Computed values

Calculations on Th3Si2Se [Immm] with DFT (r2SCAN) yield a ρ of 8.40 g cm⁻³, an energy relative to the most stable decomposition products of -25 meV/atom, an E_coh of 6.10 eV atom⁻¹ and a D(EF) of 0.51 per eV per atom.
With DFT (r2SCAN), we obtain for the (0001) surface of Y2Zn17 [R-3m] (another cut) a surface energy γ of 1.26 J m-2.
Calculations on Ta3ReC2 [P4mm] with DFT (r2SCAN) yield a B0 of 296 GPa.
With r²SCAN+U, we obtain for BiMnCrO5 [Pbam] an enthalpy of formation of -1.86 eV atom⁻¹.
With DFT (r2SCAN), we obtain for SrLa2B15H2 [I4/mmm] a ρ of 4.23 g cm⁻³, an energy relative to the most stable decomposition products of 13 meV/atom, an E_coh of 5.95 eV atom⁻¹ and a D(EF) of 0.09 per eV per atom.
Calculations on ZnSc8Hf3Zr4N16 [R-3m] with DFT (r2SCAN) yield an enthalpy of formation of -1.99 eV atom⁻¹.
With r²SCAN+rVV10, we obtain for MgBeF4 [Cmcm] a static εr of 4.9.
Calculations on ordered Ta1.5Nb0.5V3Ge [P3m1] with DFT (r2SCAN) yield a volume of 14.9 Å³ per atom.
With r²SCAN+U, we obtain for Cu2CdWO6 [Pbca] a ρ of 6.71 g cm⁻³ and an energy relative to the most stable decomposition products of 67 meV/atom.
Calculations on DyCuO3 [Pnma] with r²SCAN+U with independent particles and r²SCAN+U's gap, at long wavelengths yield an independent-particle birefringence Δn in the long-wavelength limit of 0.226 and a n(0) (IPA) of 3.34.
Calculations on Cs2AgGaBr4Cl2 [I4/mmm] with r²SCAN+rVV10 yield a ρ of 4.69 g cm⁻³, an energy relative to the most stable decomposition products of 44 meV/atom and an E_coh of 3.07 eV atom⁻¹.
With r²SCAN+rVV10, we obtain for MgS [P6_3/mmc] a B0 of 66 GPa. When MgS (Fm-3m) is measured, the bulk modulus is 78.9 GPa (powder, high-pressure equation of state).
With hybrid DFT (HSE06), we obtain for YbO [Fm-3m] (temperature: 600) a κL along the highest-κL direction (BTE, HSE06, 600 K) of 5.17 W/m-K, a Tr(κL)/3 of the isotope-pure crystal at 600 K from the phonon Boltzmann equation with HSE06 of 5.20 W/m-K, a fraction of the scattering of heat-carrying phonons arising from four-phonon (4ph) processes in an HSE06 Boltzmann transport calculation at 600 K of 28.0 %, a Λ50 at 600 K (phonon BTE, HSE06) of 13.6 nm, a κL along a at 600 K (HSE06, BTE) of 5.17 W/m-K and a bb component of the lattice thermal conductivity tensor at 600 K (BTE with HSE06 force constants) of 5.17 W/m-K.
With r²SCAN+rVV10, we obtain for Zr2Cl3 [P-3m1] a volume of 21.9 Å³ per atom.
With vdW-DF-cx, we obtain for ordered Zr0.5Ti0.5Cl [R3m] a magnetic moment per atom of 0.00 μ_B/atom.
Calculations on CdBe3Te4 [Pmn2_1] with hybrid DFT (HSE06) yield a calculated Eg^dir of 2.72 eV and a ρ of 5.38 g cm⁻³.
Calculations on the (010) surface of RbLiHgTe2 [Pnma] with r²SCAN+rVV10 yield a surface energy γ of 0.36 J m-2.
With DFT (r2SCAN), we obtain for a (100)-oriented surface of LiVN2 [I-42d] a surface energy γ of 1.67 J m-2.
With r²SCAN+U, we obtain for Cu3GeTa2NbO11 [C222_1] a calculated energy gap of 1.91 eV.
With Meep, on r²SCAN with the gap of HSE06, we obtain for TlGa4Al3I16 [P1] a wire-grid PER at 193 nm of 31.5 dB and a transmittance of the wire-grid polariser at a wavelength of 193 nm of 29 %.
Calculations on Zn2Be3Si5N10 [Pna2_1] with r²SCAN with the gap of HSE06, with independent particles yield a max. principal optical refractive index extrapolated to zero photon energy of 2.07 and a single-oscillator energy E0 of 10.8 eV.
With r²SCAN+rVV10, we obtain for a (01-12)-oriented surface of Cd6InSb4I3 [R3] a surface energy γ of 0.41 J m-2.
Calculations on Na2Ni2Co3AlO12 [P31m] with DFT (r2SCAN) yield an enthalpy of formation of -1.47 eV atom⁻¹.
Calculations on Rb3As9P2 [Pbcn] with DD-r²SCANH with spin-orbit coupling yield a DD-r²SCANH direct–fundamental gap difference Eg,dir − Eg of 0.00 eV.